SevenNet-0+D3(BJ) (machine-learned potential) run on LaYO2 [R-3m] finished: C44 = 16.43 GPa, Poisson's ratio (Hill) = 0.385, longitudinal acoustic velocity (polycrystalline average) = 5.186 km/s, polycrystalline transverse sound velocity = 2.246 km/s, Debye characteristic temperature from elastic data = 276.0 K
PET-MAD-S 1.6 (machine-learned potential) run on AgCu2SbSe4 [I-42m, tetragonal] finished: C44 = 20.66 GPa, Poisson's ratio (Hill) = 0.379, longitudinal acoustic velocity (polycrystalline average) = 3.708 km/s, polycrystalline transverse sound velocity = 1.636 km/s, Debye characteristic temperature from elastic data = 190.1 K
PET-OMAD-S (machine-learned potential) run on TaNb2MoP4 [P3m1] finished: C44 = 175.4 GPa, Poisson's ratio (Hill) = 0.264, longitudinal acoustic velocity (polycrystalline average) = 6.411 km/s, polycrystalline transverse sound velocity = 3.632 km/s, Debye characteristic temperature from elastic data = 486.4 K
PET-OMAD-S (machine-learned potential) run on CdPd4SnZn2 [P4/mmm, tetragonal] (remark: doubtful: it relaxed to a cell whose proportions differ from the given one's by over 8%) finished: C44 = 62.68 GPa, Poisson's ratio (Hill) = 0.437, longitudinal acoustic velocity (polycrystalline average) = 3.872 km/s, polycrystalline transverse sound velocity = 1.294 km/s, Debye characteristic temperature from elastic data = 176.0 K
SevenNet-0 (machine-learned potential) run on Co6HfSc4Ta [I4/mmm, tetragonal] finished: C44 = 25.11 GPa, Poisson's ratio (Hill) = 0.405, longitudinal acoustic velocity (polycrystalline average) = 4.504 km/s, polycrystalline transverse sound velocity = 1.797 km/s, Debye characteristic temperature from elastic data = 244.9 K
PET-OMAD-S (machine-learned potential) run on B3P2Sb [P3m1] finished: C44 = 89.32 GPa, Poisson's ratio (Hill) = 0.200, H_V (empirical estimate) = 15.54 GPa, longitudinal acoustic velocity (polycrystalline average) = 7.883 km/s, polycrystalline transverse sound velocity = 4.826 km/s, Debye characteristic temperature from elastic data = 665.6 K
MACE-MPA-0 (machine-learned potential) run on AuCuZr4 [I422, tetragonal] finished: C44 = 28.65 GPa, Poisson's ratio (Hill) = 0.420, longitudinal acoustic velocity (polycrystalline average) = 3.983 km/s, polycrystalline transverse sound velocity = 1.481 km/s, Debye characteristic temperature from elastic data = 182.9 K
PET-OMAD-S+D3(BJ) (machine-learned potential) run on RbBaSrTlI6 [R3] (remark: doubtful: it relaxed to a cell whose proportions differ from the given one's by over 8%) finished: C44 = 5.54 GPa, highest Gamma-point phonon wavenumber of the calculated cell = 131.7 1/cm, E_mix (ref. RbBa2TlI6 and RbSr2TlI6, both R3) = 2.100 meV/atom, Poisson's ratio (Hill) = 0.414, longitudinal acoustic velocity (polycrystalline average) = 1.942 km/s, polycrystalline transverse sound velocity = 0.743 km/s
PET-OMat-S (machine-learned potential) run on CuRh [P4mm, tetragonal] finished: C44 = 108.7 GPa, Poisson's ratio (Hill) = 0.313, longitudinal acoustic velocity (polycrystalline average) = 5.207 km/s, polycrystalline transverse sound velocity = 2.716 km/s, Debye characteristic temperature from elastic data = 383.8 K
MACE-MPA-0 (machine-learned potential) run on C2Hf6O [P-31m, trigonal] finished: C44 = 70.77 GPa, highest Gamma-point phonon wavenumber of the calculated cell = 482.1 1/cm, Poisson's ratio (Hill) = 0.293, longitudinal acoustic velocity (polycrystalline average) = 4.633 km/s, polycrystalline transverse sound velocity = 2.505 km/s, Debye characteristic temperature from elastic data = 330.8 K
PET-OMat-S+D3(BJ) (machine-learned potential) run on Sc2Se3 [R-3m] finished: C44 = 14.86 GPa, Poisson's ratio (Hill) = 0.246
MACE-MPA-0 (machine-learned potential) run on AlCuO6Sn2 [R3, rhombohedral] finished: C44 = 54.47 GPa, Poisson's ratio (Hill) = 0.327, longitudinal acoustic velocity (polycrystalline average) = 6.362 km/s, polycrystalline transverse sound velocity = 3.226 km/s, Debye characteristic temperature from elastic data = 479.6 K
PET-MAD-S 1.6 (machine-learned potential) run on AuCoSe2 [P63/mmc, hexagonal] finished: C44 = 16.15 GPa, Poisson's ratio (Hill) = 0.340, longitudinal acoustic velocity (polycrystalline average) = 3.894 km/s, polycrystalline transverse sound velocity = 1.919 km/s, Debye characteristic temperature from elastic data = 238.9 K
r2SCAN meta-GGA run on Cu3Ni [Pm-3m, cubic] finished: C44 = 92.76 GPa, Poisson's ratio (Hill) = 0.354, longitudinal acoustic velocity (polycrystalline average) = 5.232 km/s, polycrystalline transverse sound velocity = 2.484 km/s, Debye characteristic temperature from elastic data = 372.3 K
GGA-PBEsol run on RuNiZnGa [F-43m] finished: C44 = 109.2 GPa, direction-averaged Drude plasma frequency = 5.282 eV, direction-averaged resistivity scaling figure of merit (ρ_0λ) = 11.30 10⁻¹⁶ Ω m², Poisson's ratio (Hill) = 0.321, longitudinal acoustic velocity (polycrystalline average) = 5.594 km/s, polycrystalline transverse sound velocity = 2.871 km/s
PET-OMat-S (machine-learned potential) run on ordered Ta2CSi0.5Ge0.5 [P-6m2, hexagonal] finished: C44 = 158.6 GPa, Poisson's ratio (Hill) = 0.274, longitudinal acoustic velocity (polycrystalline average) = 5.338 km/s, polycrystalline transverse sound velocity = 2.977 km/s, Debye characteristic temperature from elastic data = 408.9 K
PET-OMAD-S (machine-learned potential) run on hcp Ca finished: C44 = 7.43 GPa, highest Gamma-point phonon wavenumber of the calculated cell = 155.2 1/cm, Poisson's ratio (Hill) = 0.306, longitudinal acoustic velocity (polycrystalline average) = 4.170 km/s, polycrystalline transverse sound velocity = 2.203 km/s, Debye characteristic temperature from elastic data = 213.3 K [experiment: Ca (Fm-3m): Poisson's ratio 0.31 (348 K), longitudinal speed of sound 4.39 km/s, transverse speed of sound 2.49 km/s; Ca (phase not stated): Debye temperature 229 K (calorimetric, from specific heat at very low temperatures)]
PET-OMAD-S (machine-learned potential) run on AlCNZr3 [P-3m1, trigonal] finished: C44 = 104.6 GPa, Poisson's ratio (Hill) = 0.221, longitudinal acoustic velocity (polycrystalline average) = 6.771 km/s, polycrystalline transverse sound velocity = 4.054 km/s, Debye characteristic temperature from elastic data = 540.0 K
PET-OMAD-S (machine-learned potential) run on IrRh2Al3 [P4/mmm] finished: C44 = 118.5 GPa, Poisson's ratio (Hill) = 0.280, longitudinal acoustic velocity (polycrystalline average) = 5.828 km/s, polycrystalline transverse sound velocity = 3.224 km/s, Debye characteristic temperature from elastic data = 452.7 K
PET-MAD-S 1.6 (machine-learned potential) run on Cu5Ta [P-62m, hexagonal] finished: C44 = 46.55 GPa, Poisson's ratio (Hill) = 0.318, longitudinal acoustic velocity (polycrystalline average) = 4.721 km/s, polycrystalline transverse sound velocity = 2.440 km/s, Debye characteristic temperature from elastic data = 348.9 K
PET-OMat-S (machine-learned potential) run on PtTiY [P4/nmm, tetragonal] finished: C44 = 26.14 GPa, Poisson's ratio (Hill) = 0.360, longitudinal acoustic velocity (polycrystalline average) = 4.047 km/s, polycrystalline transverse sound velocity = 1.890 km/s, Debye characteristic temperature from elastic data = 226.9 K
rVV10 run on ZrMn2S6 [P-3m1] finished: C44 = 12.62 GPa, max. atomic spin moment m_s = 2.955 μB, Poisson's ratio (Hill) = 0.230
PET-MAD-S 1.6 (machine-learned potential) run on ordered Ta0.75Nb0.25N [P-6m2, hexagonal] finished: C44 = 208.7 GPa, Poisson's ratio (Hill) = 0.180, longitudinal acoustic velocity (polycrystalline average) = 6.515 km/s, polycrystalline transverse sound velocity = 4.071 km/s, Debye characteristic temperature from elastic data = 604.6 K
PET-MAD-S 1.6 (machine-learned potential) run on LaAuAs [P63/mmc] finished: C44 = 31.70 GPa, Poisson's ratio (Hill) = 0.338, longitudinal acoustic velocity (polycrystalline average) = 3.312 km/s, polycrystalline transverse sound velocity = 1.637 km/s, Debye characteristic temperature from elastic data = 190.1 K